Within PBEsol+U, MgHgZnTe3 in No. 44 (-1% uniaxial strain along [010]) is found to have a hole mass (harmonic mean over directions) of 0.173 m_e.
Sr2Ca2Mn2O7 in No. 14 was studied in PBE+U, where its lattice constant a equals 6.707 Å, its lattice constant b equals 5.584 Å, its lattice constant c equals 10.62 Å and its β of the conventional cell equals 113.1 °.
Within SevenNet-0 (machine-learned potential), LiScBi2O7 in No. 5 is found to have a formation energy of -1.53 eV/atom.
As measured, unstrained ZnSiO3 (C2/c) has a volume of 11.05 Å³/atom (diffraction). ZnSiO3 in C2/m (+2% uniaxial strain along [010]) was studied in DFT-LDA, where its volume equals 9.3 Å³/atom.
Within HSE06@PBE, zinc-blende GeC in F-43m (-1.5% biaxial strain in the (110) plane) is found to have a theoretical smallest direct gap of 4.751 eV.
Ge3SiO8 in No. 12 (-1.6% uniaxial strain along [001]) was studied in DFT (PBEsol), where its theoretical smallest direct gap equals 2.179 eV.
As measured, NiFe (alloy, Fm-3m) has an ordered moment of 2.6 μB (for Fe, neutron diffuse scattering). L10 NiFe in No. 123 was studied in DFT (r2SCAN), where its density of states within about 0.2 eV of the Fermi level equals 0.552 states/eV per atom, its mean Fermi velocity equals 5.473 10⁵ m/s, its spin polarisation near the Fermi level equals -52.64 % and its largest spin moment on one atom equals 2.840 μB.
Mn3Co3Al2 in No. 115 was studied in DFT (PBEsol), where its density equals 7.157 g/cm³, its mean distance to the nearest neighbour equals 2.476 Å, its lattice constant a equals 3.501 Å, its lattice constant c equals 7.489 Å and its mean distance from the Al site to its 12 nearest neighbours equals 2.534 Å.
Within PET-OMAD-S (machine-learned potential), Ti2MoVSi4 in Pmm2 (+3% biaxial strain in the (010) plane, other dimensions held) is found to have an energy relative to the unstrained cell of 22.50 meV/atom and a mean in-plane stress, positive in tension of 8.022 GPa.
fluorite-type PtAl2 in Fm-3m (+2% biaxial strain in the (001) plane) was studied in MEAM (force field) (remark: without LO-TO splitting), where its highest zone-center phonon equals 395 cm-1.
BaPbZr2O6 in No. 38 was studied in DFT (PBEsol), where its density equals 7.106 g/cm³, its mean distance to the nearest neighbour equals 2.161 Å, its lattice constant a equals 8.318 Å, its lattice constant b equals 5.881 Å, its lattice constant c equals 5.952 Å and its mean distance from the Zr site to its 6 nearest neighbours equals 2.094 Å.
Within rev-vdW-DF2, Hf2TiSe4Te2 in P3m1 is found to have a volume of 25.1 Å³/atom.